Crystal; Symmetry; Functional; B0 [GPa]; lab value
B1 TaC; -; HSE06+D3; 375; bulk modulus 330 GPa (298 K, isothermal)
RuO2; Pa-3; PBE+D3; 291; bulk modulus 399 GPa (cubic Pa-3)
Fe3Al; Fm-3m; vdW-DF3-opt2; 187; bulk modulus 147 GPa (sound velocities)
V; Im-3m; DFT (LDA); 211; bulk modulus 160 GPa (bcc)
hcp Tb; -; MS2; 41; bulk modulus 39.9 GPa (α, hcp, isothermal)
alpha-La; -; HSE06+D3; 25; bulk modulus 24.3 GPa (300 K)
CaSnSiO5; C2/c; BLYP; 102; -
zinc-blende GaP; F-43m; LAK; 85; bulk modulus 91 GPa (zincblende)
Ir; -; SCAN; 413; bulk modulus 355 GPa
Al; -; r2SCAN0; 95; bulk modulus 70 GPa
zircon-type HoPO4; -; revPBE, Reuss's bound, as under hydrostatic pressure; 118; bulk modulus 152 GPa (zircon, single crystal, 300 K, high-pressure single-crystal XRD)
hcp Tc; P63/mmc; DFT-HSE06; 343; bulk modulus 281 GPa (hcp, polycrystal, 298 K)
wurtzite CdSe; P6_3mc; PET-OMAD, Reuss's bound at 300 K, on a structure that the potential relaxed and DFT didn't; 50; bulk modulus 55 GPa
crocoite (PbCrO4); -; r2SCAN, Reuss's bound at 300 K; 40; bulk modulus 57 GPa (powder, 295 K, X-ray diffraction in a diamond cell)
γ-CuBr; F-43m; HSE06+D3; 50; bulk modulus 38.7 GPa
rhombohedral Bi2Se3; R-3m; r2SCAN, Reuss's bound, as under hydrostatic pressure; 17; bulk modulus 32.9 GPa (powder, equation-of-state fit)
Nb; -; optB86b-vdW; 179; bulk modulus 163.78 GPa (298 K)
NaCl-type YSb; -; MS2; 62; bulk modulus 58 GPa (synchrotron powder X-ray diffraction under pressure)
HfGeO4; I41/a; rVV10; 214; bulk modulus 242 GPa
infinite-layer LaNiO2; -; LAK; 148; -
wolframite-type MgWO4; P2/c; LDA, under hydrostatic pressure; 157; bulk modulus 160 GPa (wolframite, powder, high-pressure x-ray diffraction)
smithsonite (ZnCO3); R-3c; r2SCAN+D3, Reuss's bound, as under hydrostatic pressure; 135; bulk modulus 124 GPa
MgAl2O4 spinel; Fd-3m; optB86b-vdW; 189; bulk modulus 197.9 GPa (spinel, 298 K, adiabatic, from single-crystal constants)
γ-Sn3N4; -; PET-MAD, Reuss's bound at 300 K, on a structure that the potential relaxed and DFT didn't; 179; bulk modulus 149 GPa (γ, spinel, equation of state)